Sb2Se2Te, nanosheet, -0.8% biaxial strain in its plane by GLLB-SC => computed bandgap 1.38 eV
hexagonal diamond Si (P63/mmc), +1.2% biaxial strain in the (0001) plane by hybrid DFT (HSE06) => computed bandgap 0.96 eV; vs observed: unstrained Si (4-layer polytype, P63/mmc): band gap 1.2 eV (optical transmission)
PbGeAs2 (P3m1, trigonal) by PBE+D3(BJ) => computed bandgap 0.00 eV
CoAs (P63mc, hexagonal) by DFT-PBEsol => computed bandgap 0.00 eV; vs observed: CoAs (Pnma): band gap 0 eV (a metal, no gap)
CoNi3Si8 (Cmmm, orthorhombic), +2.25% shear strain between [100] and [001] by DFT-PBEsol => computed bandgap 0.00 eV
CdHgZn3S5 (R3m), -1.6% biaxial strain in the (0001) plane by MS2 => computed bandgap 0.99 eV
wurtzite CdO (P63mc), +1% biaxial strain in the (0001) plane by PBE0 => computed bandgap 1.80 eV; vs observed: unstrained CdO (phase not stated): band gap 0.84 eV (indirect)
Sn2CSi5 (Cmm2) by PBE0 (remark: doubtful: the k-points may have missed a band edge, or a crossing of bands) => computed bandgap 0.41 eV
wurtzite GaP (P63mc) by WC => computed bandgap 1.30 eV; vs observed: GaP (P63mc): band gap 2.19 eV (nanostructure, film, 10 K, photoluminescence excitation)
Sc2GaAlO6 (R3, rhombohedral) by HSEsol => computed bandgap 6.15 eV
BiAlO3 (R3m), -0.75% uniaxial strain along [11-20] by DFT-PBE => computed bandgap 2.43 eV
In2ClBr (P4/mmm, tetragonal) by GW (G0W0@PBE) => computed bandgap 2.02 eV
Ag2ClF (P4/mmm, tetragonal) by DFT-PBEsol (remark: doubtful: the gap is so narrow that the bands may be crossed or inverted) => computed bandgap 0.03 eV
Zn5S4Se (R3m, rhombohedral), at 12 GPa by PBE+D4 => computed bandgap 2.11 eV
Mg2GeSiN4 (Pc, monoclinic) by revPBE+D3(BJ) => computed bandgap 3.74 eV
MoSTe, nanosheet, -1.5% biaxial strain in its plane by DFT-PBE => computed bandgap 1.17 eV